MS2 run on Heusler Ru2VSi finished: V spin moment = 0.85 μB
revPBE+D3 run on C15 ZrV2 (space group Fd-3m) finished: V spin moment = 0.00 μB
LAK run on rock-salt VN (space group Fm-3m) finished: V spin moment = 1.28 μB
MS2 run on W5Si3-type pentavanadium trisilicide finished: V spin moment = 0.00 μB
vdW-DF2 run on cubic Ru2VGe (space group #225) finished: V spin moment = 0.99 μB
MS2 run on bcc vanadium metal finished: V spin moment = 0.00 μB
r²SCAN+D4 run on GaV4S8 (space group F-43m) finished: V spin moment = 1.15 μB [experiment: GaV4S8 (R3m): ordered moment 0.3 μB (for V, the larger of two sites' moments, at 1.5 K, by neutron diffraction, on a powder)]
LAK run on α-VIr (space group #65) finished: V spin moment = 0.62 μB
HSE06 hybrid DFT run on monoclinic NaV2O4 (space group #15) finished: V spin moment = 1.15 μB
r²SCAN+U run on α′-NaV2O5 finished: V spin moment = 0.39 μB
BEEF-vdW run on corundum-type V2O3 (space group R-3c) finished: V spin moment = 1.30 μB [experiment: ordered moment 1.2 μB (for V)]
r²SCAN+rVV10 run on lacunar spinel GaV4Se8 (space group #216) finished: V spin moment = 1.27 μB
PBE+D3 run on V2CAs MAX phase finished: V spin moment = 0.00 μB
HSE06+D3 run on tetragonal Rh2VSn (space group #139) finished: V spin moment = 1.98 μB
HSE06 hybrid DFT run on VOCl (space group Pmmn) finished: V spin moment = 1.52 μB [experiment: ordered moment 1.48 μB (orthorhombic, for V, 4 K)]
HSE06 hybrid DFT run on A15 V3Si (space group Pm-3n) finished: V spin moment = 0.10 μB
MS2 run on calcite-type vanadium(III) borate finished: V spin moment = 1.58 μB
revPBE+D3 run on V5Ge3 (space group I4/mcm) finished: V spin moment = 0.00 μB
SCAN run on A15 V3Sn (space group #223) finished: V spin moment = 0.11 μB
AM05 run on cubic AlV4S8 (space group #216) finished: V spin moment = 0.09 μB
r²SCAN-L run on C40 vanadium disilicide (space group #181) finished: V spin moment = 0.00 μB
optB86b-vdW run on hexagonal BaV6O11 (space group #194) finished: V spin moment = 1.16 μB
GGA-PBEsol run on D022 VNi3 finished: V spin moment = 0.00 μB, Ni spin moment = 0.00 μB
PBE+D3 run on V4O7 (space group P-1) finished: V spin moment = 1.24 μB